Computed values

hexagonal SnTaSe2 (P63/mmc)
functional: DFT-r2SCAN
width of the photon-energy range with indefinite permittivity: 0.42 eV
chroma C*: 10
L* value: 70
colour coordinate a*: 7
yellowness (b*): 7
lowest plasma energy ħω_p over all polarisations: 2.27 eV

hexagonal Zr3BeSiB4 (P-6)
functional: DFT-r2SCAN
shear modulus G: 182 GPa
tensile modulus: 418 GPa

emplectite BiCuS2
functional: r2SCAN+rVV10
a-axis lattice thermal conductivity at 300 K (r2SCAN, phonon BTE): 2.92 W/m-K
BTE-calculated b-direction phonon thermal conductivity κ_ph at 300 K in r2SCAN: 4.30 W/m-K
κ_L,c(300 K) from DFT (r2SCAN) + phonon BTE: 1.82 W/m-K
phonon mean free path at 50% cumulative lattice thermal conductivity at 300 K (BTE, r2SCAN): 69.6 nm
direction-averaged phonon thermal conductivity of the isotopically pure crystal at 300 K from the Boltzmann transport equation with r2SCAN: 3.02 W/m-K
four-phonon scattering fraction for heat-carrying modes at 300 K from the Boltzmann transport equation with r2SCAN: 15.2 %
measured: thermal conductivity 0.5 W/(m K) (300 K)

(101)-oriented orthorhombic BaThTe3 surface (Pnma)
functional: DFT-r2SCAN
γ_surf: 0.24 J m⁻²

monoclinic platinum(IV) sulfate (C2/m)
functional: Boltzmann equation in r2SCAN+rVV10
wave-like tunneling fraction of the lattice thermal conductivity at 300 K from the Boltzmann transport equation with r2SCAN: 3.27 %
ratio of largest to smallest principal lattice thermal conductivity at 300 K from the phonon Boltzmann equation at the r²SCAN level: 20.87
κ_lat along the lowest-conductivity axis (T = 300 K, BTE, r²SCAN): 0.64 W/m-K
average relative linewidth ⟨Γ/ω⟩ at 300 K from the r2SCAN phonon Boltzmann equation: 1.84 %
average κ_lat (r2SCAN+vdW, 300 K): 5.1 W/m-K

orthorhombic MgZnO2 (Pna21)
functional: Boltzmann equation in r2SCAN
wave-like tunneling fraction of the lattice thermal conductivity at 300 K from the Boltzmann transport equation with r2SCAN: 1.00 %
ratio of largest to smallest principal lattice thermal conductivity at 300 K from the phonon Boltzmann equation at the r²SCAN level: 1.19
κ_lat along the lowest-conductivity axis (T = 300 K, BTE, r²SCAN): 23.78 W/m-K
average relative linewidth ⟨Γ/ω⟩ at 300 K from the r2SCAN phonon Boltzmann equation: 0.86 %
r2SCAN BTE lattice thermal conductivity at 300 K, averaged over x, y and z: 25.41 W/m-K
isotropically averaged lattice contribution to the thermal conductivity for a crystallite size of 20 nm at 300 K (DFT, r2SCAN): 5.9 W/m-K

Cu4Ge (I4/m), (121) surface
functional: DFT-r2SCAN
workfunction: 4.85 eV

tetragonal Ag2BeSiO4 (I-4)
functional: DFT-r2SCAN
bulk modulus B_0: 141 GPa

monoclinic Ba8In8O19 (Cm)
functional: DFT-r2SCAN
r2SCAN-BTE phonon thermal conductivity at 300 K, maximised over all directions: 2.16 W/m-K

CuBe2BSe4 (I-42m)
functional: r2SCAN+rVV10
average volume per atom: 16.9 A^3/atom

orthorhombic ZnAlSbTe (Pca21)
functional: DFT-r2SCAN
bulk modulus B_0: 51 GPa

K2ZnSiS4 (Fddd), (001) surface
functional: DFT-r2SCAN
VBM depth below vacuum: 5.05 eV